When iron vanadate-I is calculated with r²SCAN+U, the volume is 13 Å³ per atom. Measurements on it find a volume of 12.85 Å³/atom (diffraction).

We ran r²SCAN on Cu3Sb4Y3 in I-43d, cubic and found that its largest longitudinal piezoelectric stress coefficient is 0.86 C/m², its largest longitudinal piezoelectric strain coefficient is 8.0 pC/N, its largest longitudinal piezoelectric voltage coefficient is 28.4 mV m/N, its largest piezoelectric shear coefficient is 13.8 pC/N, its hydrostatic piezoelectric coefficient is 0.0 pC/N and its largest coupling of a longitudinal thickness vibration is 1.7 %.

We ran r²SCAN on Ba2HfO4 in I4/mmm, tetragonal and found that its electronic permittivity is 4.07, its lowest optical vibration at Γ is 86 cm⁻¹, its highest vibration at Γ, with the longitudinal shift is 640 cm⁻¹, its mean frequency of the polar vibrations is 138 cm⁻¹ and its least principal static permittivity is 18.6.

We ran Boltzmann equation in r²SCAN+rVV10 on Ag2HgSnTe4 in I-42m, tetragonal (remark: without scattering by electrons) and found that its ratio of the lattice thermal conductivity in r2SCAN with dispersion forces at 300 K in the best direction to that in the worst is 1.03, its lattice thermal conductivity in r2SCAN with dispersion forces at 300 K in the worst direction is 0.70 W/(m K) and its mean lattice thermal conductivity at 300 K by the Boltzmann equation in r2SCAN is 0.71 W/(m K).

When the (011) facet of cadmium orthogermanate (Cd2GeO4) in Pnma, orthorhombic is calculated with r²SCAN (remark: perhaps lowered by a distortion), the surface energy is 0.7 J/m².

We ran r²SCAN+rVV10 on Co3Y2 in Cmce, orthorhombic (spin polarization neglected) and found that its formation energy is 0.1 eV per atom.

When O7Sc5 in C2/m, monoclinic is calculated with r²SCAN, the resistivity at 300 K is 56 μΩ cm.

We ran r²SCAN on the (010) facet of HfO8Ti3 in P-1, triclinic and found that its ionization potential is 7.8 eV.

We ran r²SCAN+rVV10 on Rh2Se3 in R-3m, rhombohedral and found that its spin polarisation of the current, negative for the minority spin is 0.00 %, its root-mean-square Fermi velocity is 3.33 10⁵ m/s, its lowest plasma frequency of any direction is 2.34 eV, its resistivity times mean free path is 25.5 10⁻¹⁶ Ω m², its resistivity times mean free path, along the best axis is 23.2 10⁻¹⁶ Ω m² and its resistivity times mean free path, along the worst axis is 31.7 10⁻¹⁶ Ω m².

When Hg3Te4Zn in P-43m, cubic is calculated with HSEsol, the net magnetic moment is 0.0 μB per atom.

When Bi6GaO12 in R-3 is calculated with r²SCAN (remark: the magnetic order is undecided), the net magnetic moment is 0.1 μB per atom.

We ran r²SCAN on CrW7 in R-3m, rhombohedral and found that its net magnetic moment is 0.0 μB per atom.